We ran PBEsol on GeSi$_{2}$N$_{4}$ (Imma) (+2.4% uniaxial strain parallel to [100]) and found that its maximum distance from Si to its first-shell neighbors is 1.937 Å and its mean ε$_{trans}$ is -0.408 %. We ran PBE on BaSrPbSnO6 (I-4) and found that its electron effective mass m* is 0.29 mₑ. We ran LDA on β-dimolybdenum nitride (+2% uniaxial strain parallel to [001]) and found that its V/N is 12 Å3/atom. When unstrained Mo2N (I41/amd) is measured, the volume is 11.76 Å³/atom (diffraction). We ran MACE-MPA-0 (machine-learned potential) on GeZrO$_{4}$ (P2$_{1}$/c) (remark: without LO-TO splitting) and found that its highest-frequency Γ mode without LO–TO splitting is 733 1/cm. In experiments on GeZrO4 (I41/a), the highest zone-centre phonon is 802 cm⁻¹ (powder, Raman spectroscopy).